Simulation summary

* InSn$_{2}$Cl$_{5}$ in I4/mcm: r2SCAN crystal density 3.86 g cm⁻³, energy relative to competing phases 24 meV atom⁻¹, cohesive energy (E$_{coh}$) 3.03 eV per atom
* Au$_{2}$PbP$_{2}$ in Cmcm: r2SCAN+rVV10 crystal density 10.57 g cm⁻³, cohesive energy (E$_{coh}$) 3.72 eV per atom, total density of states (TDOS) at E$_{F}$ 0.336 per eV per atom
* Cu$_{3}$Ge$_{4}$Te$_{2}$I$_{7}$ in P3m1: a calculation of effective masses (r2SCAN on HSE06+D3's structure, without spin-orbit coupling) average effective mass of holes 0.89 m₀, m*$_{DOS}$,e 1.19 m₀, effective electron mass m$_{n}$* in the direction of lowest mass 0.46 m₀, energy separation to the next conduction band at the CBM 0.00 eV, hole density-of-states effective mass 1.38 m₀, hole effective mass in the lightest direction 0.59 m₀
* Tl2CaSnS3 in R3m: r2SCAN+rVV10 calculated min. direct gap 0.96 eV
* BaPdSb in P6$_{3}$/mmc: phonons alone in r2SCAN, at 300 K electron mean free path λ at room temperature (r2SCAN) 7.5 nm
* CsSbP2S6 in P21: r2SCAN highest longitudinal piezoelectric stress constant 0.31 C/m², maximum longitudinal piezoelectric coefficient d$_{33}$ 18.9 pC/N, piezoelectric voltage coefficient g$_{33}$ along the direction of its maximum 196.8 mV m/N, largest shear piezoelectric strain constant 30.1 pC/N, piezoelectric d coefficient for hydrostatic loading 14.7 pC/N, maximum electromechanical coupling coefficient k_t² 5.1 %
* Ca$_{2}$Ni$_{2}$H$_{3}$ in R$\bar{3}$m: r2SCAN (remark: the magnetic order is undecided) magnetic moment per atom 0.02 μB per atom
* TaSbO4 in C2/c: r2SCAN maximum phonon frequency ω$_{max}$ at the Gamma point (no NAC) 938 cm-1, frequency of the most intense Raman mode in the 120–400 cm⁻¹ range 196 cm-1, Raman efficiency of the most intense line between 120 and 400 cm⁻¹ 476.5 10⁻⁹ per cm and steradian, Raman efficiency summed over all non-longitudinal modes between 120 and 400 cm⁻¹ 937.8 10⁻⁹ per cm and steradian, area of the dominant Raman band in the 120–400 cm⁻¹ window normalised to the whole-spectrum area 17 %
* NaMgBi in P6$_{3}$mc: r2SCAN calculated bandgap energy 0.47 eV
* NaInTe$_{2}$ in I$\bar{4}$2d: r2SCAN+rVV10 cell volume per atom 37.2 Å^3/atom; vs observed: NaInTe2 (I4/mcm): volume 31.53 Å³/atom (diffraction)
* K2NiF4-type Ba$_{2}$PbO$_{4}$: r2SCAN (remark: without LO-TO splitting) top zone-centre optical mode 557 cm-1
* Rb$_{2}$Pt$_{3}$Se$_{4}$ in Fmmm: HSE06 calculated min. direct gap 2.04 eV
* SbBr$_{3}$ in R$\bar{3}$: r2SCAN+rVV10 ¹²¹Sb Mössbauer quadrupole coupling 4.28 mm/s
* Li$_{2}$CuSn$_{2}$ in I4$_{1}$/amd: r2SCAN bulk resistivity at room temperature 12.3 μΩ·cm
* Sn(SeO$_{3}$)$_{2}$ in P2$_{1}$/c: r2SCAN maximum phonon frequency ω$_{max}$ at the Gamma point (no NAC) 888 cm-1, frequency of the most intense Raman mode in the 120–400 cm⁻¹ range 270 cm-1, Raman efficiency of the most intense line between 120 and 400 cm⁻¹ 80.8 10⁻⁹ per cm and steradian, Raman efficiency summed over all non-longitudinal modes between 120 and 400 cm⁻¹ 175.9 10⁻⁹ per cm and steradian, area of the dominant Raman band in the 120–400 cm⁻¹ window normalised to the whole-spectrum area 10 %
* Cu2ICl in I-42d: r2SCAN+rVV10 heat of formation -0.36 eV per atom